{"formula": "W3CrB4", "sg": "Imm2", "case": "+1.5% [100] uniaxial strain", "xc": "LDA", "computed band gap [eV]": 0.00}
{"formula": "β-cristobalite SiO2", "sg": "I-42d", "case": "+2.4% biaxial strain in the (100) plane, other dimensions held", "xc": "DD-r2SCANH", "computed band gap [eV]": 10.36, "experiment": "unstrained SiO2 (amorphous, fused silica): band gap 8.9 eV"}
{"formula": "KSbI4", "sg": "C2/m", "case": "+1.5% biaxial strain in the (100) plane", "xc": "evGW0@r2SCAN", "remark": "doubtful: the k-points may have missed a band edge, or a crossing of bands", "computed band gap [eV]": 2.82}
{"formula": "SrMgO4", "sg": "C2", "case": "+1.5% biaxial strain in the (100) plane, other dimensions held", "xc": "HSE06", "computed band gap [eV]": 4.83}
{"formula": "Hf2Sn3S2Se8", "sg": "P3m1", "case": "(0001) plane strained biaxially by +4.5%, remaining dimensions unchanged", "xc": "LDA", "computed band gap [eV]": 0.59}
{"formula": "KAuPSe3", "sg": "C2/m", "xc": "r2SCAN", "computed band gap [eV]": 1.34, "experiment": "band gap 1.93 eV (powder, 295 K, diffuse reflectance absorption edge)"}
{"formula": "HfPd2In", "sg": "P4/mmm", "case": "(001) plane strained biaxially by +1.6%, remaining dimensions unchanged", "xc": "HSEsol+SOC", "computed band gap [eV]": 0.00, "experiment": "unstrained HfPd2In (Heusler, Fm-3m): band gap 0 eV (a metal, no gap)"}
{"formula": "ZrNbSe3Te", "sg": "Pm", "case": "+3% biaxial strain in the (001) plane", "xc": "HSE12s", "computed band gap [eV]": 0.00}
{"formula": "Ta2O5", "sg": "P-1", "xc": "HSE06+D3", "computed band gap [eV]": 4.66, "experiment": "Ta2O5 (phase not stated): band gap 4.0 eV (approximate)"}
{"formula": "CClN", "sg": "R3m", "xc": "LDA", "computed band gap [eV]": 5.69}
{"formula": "NiAuPd3Al", "sg": "P-6m2", "xc": "PBEsol+DMFT", "computed band gap [eV]": 0.00}
{"formula": "BaVNiAs2", "sg": "I-4m2", "case": "120° spin spiral", "xc": "PBEsol", "computed band gap [eV]": 0.00}
{"formula": "Ta4HfW5", "sg": "P4/mmm", "xc": "PBEsol", "computed band gap [eV]": 0.00}
{"formula": "C4H5F2NO2", "sg": "P21/c", "case": "at 1.5 GPa", "xc": "r2SCAN+D3(BJ)", "computed band gap [eV]": 6.09}
{"formula": "Nb3Mo2WC2N4", "sg": "Cm", "xc": "HSE12s", "computed band gap [eV]": 0.00}
{"formula": "YCu3B2", "sg": "P6/mmm", "xc": "PBEsol", "computed band gap [eV]": 0.00}
{"formula": "Cu2Au3Ge", "sg": "Cmmm", "xc": "HSE06", "remark": "doubtful: it relaxed to a cell whose proportions differ from the given one's by over 8%", "computed band gap [eV]": 0.00}
{"formula": "MgSnSTe", "sg": "Amm2", "xc": "HSE06", "computed band gap [eV]": 0.00}
{"formula": "Rb3AuGe4", "sg": "Pmmn", "xc": "LDA", "computed band gap [eV]": 0.81}
{"formula": "Ni2SiO4 spinel", "case": "[111] axis strained by -1.5%, remaining dimensions unchanged", "xc": "MVS", "remark": "doubtful: the differences between the cells may be largely numerical noise or rounding", "computed band gap [eV]": 2.15}
{"formula": "InGaAsSb", "sg": "P4/mmm", "xc": "HSE12", "computed band gap [eV]": 0.00}
{"formula": "HfMo3Se2Te6", "sg": "P3m1", "xc": "HSE06", "computed band gap [eV]": 0.00}
{"formula": "PbSnSe2", "sg": "Amm2", "xc": "LDA", "computed band gap [eV]": 0.26}
{"formula": "CSe2", "sg": "Cmce", "xc": "r2SCAN+rVV10", "computed band gap [eV]": 2.03}